Calculated properties

## chalcopyrite AgTlTe₂
r2SCAN results
elastic tensor component C44: 17.88 GPa
VRH Poisson's ratio: 0.352
longitudinal sound velocity v_l (polycrystalline): 2.856 km/s
isotropic aggregate V_S: 1.363 km/s
Debye temperature from elastic wave velocities: 139.2 K

## Y₂C₃N₆ (C2/m), +2% axial strain in the [010] direction
PBEsol results
CBM effective mass: 0.79 m_e

## CrAu₂ (I4/mmm), +2.4% axial strain in the [001] direction
LDA results
remark: doubtful
magneto-crystalline anisotropy energy per atom (positive values indicate an easy axis): -0.049 meV atom⁻¹
magneto-crystalline anisotropy energy (MAE) per volume (positive values favour an easy axis): -0.497 MJ/m³

## HfSn₃SSe₇ (P3m1)
r2SCAN+D3(BJ)-ATM+SOC results
hole effective mass (harmonic mean over directions): 0.278 m_e

## TaNb₂MoS₈ (Pmm2), at 1 GPa
rev-vdW-DF2 results
density of electronic states g(E) within roughly 0.4 eV on either side of the Fermi level: 0.591 states/eV per atom

## Zr6PdSn (P3)
PET-OMAD-S (machine-learned potential) results
elastic tensor component C44: 53.05 GPa
VRH Poisson's ratio: 0.318
longitudinal sound velocity v_l (polycrystalline): 4.580 km/s
isotropic aggregate V_S: 2.366 km/s
Debye temperature from elastic wave velocities: 287.6 K

## Ag₂CuPO₄ (P1), +1.6% axial strain in the [001] direction
BEEF-vdW results
volume: 14.0 Å3/atom

## SnZnSe₂ (P3m1)
LDA results
calculated bandgap energy: 0.26 eV

## Zr₃VS₂Se₆ (P3m1)
rev-vdW-DF2 results
volume: 23.1 Å3/atom

## Bi₂CuAgO₄ (P-6m2)
MACE-MPA-0 (machine-learned potential) results
lowest ω_opt(Γ) (< 0 if imaginary): 21.22 cm-1

## Co₂Pd₂Ni₃ (Cm)
r2SCAN+rVV10 results
density of electronic states g(E) within roughly 0.2 eV on either side of the Fermi level: 0.865 states/eV per atom
degree of spin polarisation around E_F: -69.33 %
maximum site-projected spin moment: 2.141 μB

## Co4N (Pm-3m)
r2SCAN+SOC results
density of electronic states g(E) within roughly 0.2 eV on either side of the Fermi level: 0.996 states/eV per atom
maximum site-projected spin moment: 2.084 μB
maximum absolute m_orb over all atomic sites: 0.078 μB
measured: Co4N (Pm-3m): ordered moment 1.48 μB (film, for Co, 300 K, XMCD)

## TiRh₃ (Pm-3m), ε_biax = +2.4% in the (110) plane
r2SCAN results
volume: 14.5 Å3/atom
measured: unstrained TiRh3 (Pm-3m): volume 13.96 Å³/atom (diffraction)

## Mg₃RuPd₂Pb₃ (P-62m)
PBEsol results
volume: 19.5 Å3/atom

## Pb3O4 (Pbam), +1% uniaxial strain along [100]
r2SCAN+rVV10 results
calculated direct gap E_g,dir: 1.916 eV

## SrTi₃O₇ (P2₁/m), +1% axial strain in the [100] direction
r2SCANh results
calculated direct gap E_g,dir: 4.071 eV